According to DFT-PBE, AgInOS (space group P3m1) (pressurized to 4 GPa) has an average DOS within approximately ±0.2 eV of the Fermi level of 0.417 states/eV per atom and a Fermi velocity averaged over the Fermi surface of 2.699 10⁵ m/s.
According to DFT-PBEsol, NaLiSi2 (space group Imm2) has a volume of 25.3 A^3/atom.
At the DFT-PBEsol level, Al4AsSb3 (space group R3m) shows a direction-averaged hole mass m_h (harmonic mean) of 0.183 m0.
According to DFT-r2SCAN, LaBiAl2O6 (space group P-3m1) has a direction-averaged hole mass m_h (harmonic mean) of 1.999 m0.
In the lab, Co0.75Mn0.25 (alloy, Fm-3m) shows a saturation moment per atom of 0.5 μB (magnetisation). At the DFT-PBEsol level, MnCo3 (space group R-3m) shows a magnetization M of 1.97 Bohr magnetons per atom.
According to DFT-PBE, GeH (space group P4_2/mmc) has a crystal density of 4.994 g/cm3, an average nearest-neighbor distance ⟨d_NN⟩ of 2.092 Å, a lattice constant a of 2.811 Å, a c-axis lattice parameter of 6.197 Å and an average distance from the Ge site to its 4 nearest neighbors of 2.092 Å.
According to DFT-r2SCAN, a 2D form of C (in-plane ε_xx = ε_yy = -1%) has a work function φ of 4.16 eV.
According to DFT-PBEsol, paratellurite (TeO2) (uniaxial ε_[110] = -3.6%, ε_⊥ = 0) (remark: doubtful) has a direction-averaged hole mass m_h (harmonic mean) of 1.779 m0.
When ZrGeO4 (I41/a) is measured, the volume is 10.41 Å³/atom (diffraction). At the rigid-ion Morse (force field) level, ZrGeO4 (space group C2/m) (remark: doubtful: it relaxed to a cell whose proportions differ from the given one's by over 8%) shows a volume of 12.7 A^3/atom.
At the DFT-PBE level, CoIr2 (space group P-3m1) shows an average DOS within approximately ±0.2 eV of the Fermi level of 1.127 states/eV per atom, a Fermi velocity averaged over the Fermi surface of 4.408 10⁵ m/s, a spin polarisation in the vicinity of the Fermi level of -17.58 % and a highest spin moment of any atom of 1.511 μ_B.
According to DFT (LDA), PtAl4 (space group C2/m) (pressurized to 10 GPa) has a lattice constant a of 8.719 Å, a lattice constant b of 2.818 Å, a c-axis lattice parameter of 6.502 Å, a crystal density of 7.180 g/cm3, an average nearest-neighbor distance ⟨d_NN⟩ of 2.601 Å and an average distance from the Pt site to its 12 nearest neighbors of 2.688 Å.
Experimentally, unstrained SiO2 (C2/c) has a volume of 17.22 Å³/atom (diffraction). At the Tersoff (force field) level, SiO2 (space group C2/c) (-3% uniaxial strain along [010]) shows a volume of 15.6 A^3/atom.
According to DFT-PBE, GeSi3C3Sn (space group P3m1) (pressurized to 6 GPa) has a computed bandgap energy of 0.00 eV.
At the WC level, Si5GeP8 (space group Cc) (remark: doubtful) shows a direction-averaged hole mass m_h (harmonic mean) of 1.710 m0.
At the DFT (LDA) level, Sn4SSe7 (space group Pm) shows an average DOS within approximately ±0.4 eV of the Fermi level of 0.232 states/eV per atom.
According to HSE06@PBE, Pb2ZrHfO6 (space group R3m) has a computed direct gap E_g,dir of 4.096 eV.
According to PET-OMAD-S (machine-learned potential), HfZr2TiN4 (space group P2/m) (+3.6% (001) biaxial strain) has a strain-induced change in total energy of 32.31 meV atom⁻¹ and a mean in-plane normal stress in the tension-positive convention of 12.89 GPa.
At the PBE0@PBE level, Mg4Ga2O7 (space group P6_3/mmc) (pressurized to 4 GPa) shows a computed direct gap E_g,dir of 5.246 eV.
According to DFT-r2SCAN, Sr3FeNb2O9 (space group P-3m1) has a magnetization M of 0.27 Bohr magnetons per atom.
According to MACE-MPA-0 (machine-learned potential), Sr2ZrRuO6 (space group I4/m) (-3% (001) biaxial strain) has a volume of 13.0 A^3/atom.
At the DFT-PBE level, Hf2GeSiO8 (space group I-4) shows a conduction-band effective mass of 1.22 m0.
According to DFT-r2SCAN, TaNb2VO10 (space group Pm) (pressurized to 3 GPa) (remark: doubtful) has a conduction-band effective mass of 1.44 m0.
According to DFT-PBE, WMn2Al (space group Fm-3m) has a magnetization M of 0.25 Bohr magnetons per atom.
According to DFT-PBE, RuNiAg2 (space group P4/mmm) has a crystal density of 10.34 g/cm3, an average nearest-neighbor distance ⟨d_NN⟩ of 2.707 Å, a lattice constant a of 2.707 Å, a c-axis lattice parameter of 8.224 Å and an average distance from the Ag site to its 14 nearest neighbors of 2.926 Å.
According to DFT-PBEsol, Ca3S2Se (space group P-6m2) has a direction-averaged hole mass m_h (harmonic mean) of 0.668 m0.
At the DFT-PBE level, BaCdPF (space group P4/nmm) shows a volume of 23.0 A^3/atom.
At the DFT-PBE level, NiFe7N2 (space group P4/mmm) shows a magnetization M of 1.79 Bohr magnetons per atom.
According to DFT-PBEsol, CSiO4 (space group I4_1md) has a lowest zone-center optical phonon frequency (negative if imaginary) of 173.0 1/cm, a mean clamped-ion dielectric constant of 3.067, a long-wavelength refractive index n_∞ averaged over polarisation directions of 1.751 and a refractive index difference n_e − n_o of -0.079.
According to DFT-PBEsol, Zn2SSe (space group P-4m2) has a volume of 20.8 A^3/atom.
Measurements on K2AgVS4 (Fddd) find a = 5.807, b = 12.939, c = 22.296 Å (diffraction, on the paper's own axes). According to DFT-r2SCAN, K2AgVS4 (space group Fddd) has a crystal density of 2.888 g/cm3, an average nearest-neighbor distance ⟨d_NN⟩ of 2.490 Å, a lattice constant a of 5.791 Å, a lattice constant b of 13.01 Å, a c-axis lattice parameter of 22.29 Å and an average distance from the V site to its 4 nearest neighbors of 2.171 Å.
According to DFT-HSE06, B2NP (space group P-6m2) (pressurized to 1 GPa) has a computed bandgap energy of 0.75 eV.
According to DFT-PBE, RuCo4Si10 (space group Immm) has a distance from Co to its farthest first-shell neighbor of 2.336 Å.